Computed values

At the r2SCAN+rVV10 level, TlZn₈Te₆Se₃ (P1) (without spin polarization) shows a mean atomic volume of 27.2 Å^3/atom.
According to r2SCAN+rVV10, LiCd₂Zn₂AlS₆ (P2₁) has a mean atomic volume of 21.2 Å^3/atom.
According to HSE06+D3, WSeS (P-6m2) has a mean atomic volume of 17.8 Å^3/atom.
At the r2SCAN+rVV10 level, ZrW₂N₄ (Pnnm) shows a mean atomic volume of 11.3 Å^3/atom.
At the r2SCAN+rVV10 level, GeSi5C6 (P3m1) shows a mean atomic volume of 10.6 Å^3/atom.
According to r2SCAN, Mn₂Co₅Ir₁₃ (R3m) has a mean atomic volume of 13.4 Å^3/atom.
At the r2SCAN+rVV10 level, Ag₂HgSI₂ (Cmc2₁) shows a mean atomic volume of 30.6 Å^3/atom. Experimentally, it has a volume of 30.60 Å³/atom (diffraction).
At the r2SCANh level, KMnS2 (Pnma) shows a mean atomic volume of 23.2 Å^3/atom.
At the r2SCAN level, RhPd₃ZnIn₃ (R-3m) shows a mean atomic volume of 16.4 Å^3/atom.
At the r2SCAN level, SiAsH (P3m1) shows a mean atomic volume of 20.6 Å^3/atom.
At the HSE06 level, Rb₃B₃O₇ (P-1) shows a mean atomic volume of 17.0 Å^3/atom.
According to PBEsol, Ta₂NiOs₂Rh (Pmma) has a mean atomic volume of 14.4 Å^3/atom.
According to r2SCAN, LiTa3O8 (C2/c) has a mean atomic volume of 11.5 Å^3/atom. Measurements on it find a volume of 11.41 Å³/atom (diffraction).
At the r2SCAN+rVV10 level, TbLu₃Br₆ (P2/m) shows a mean atomic volume of 33.1 Å^3/atom.
According to r2SCAN, La₆TaO₁₂ (R-3) has a mean atomic volume of 16.1 Å^3/atom.
According to r2SCAN, Mn₁₂Tl₃Al₁₄ (P4/mmm) has a mean atomic volume of 16.1 Å^3/atom.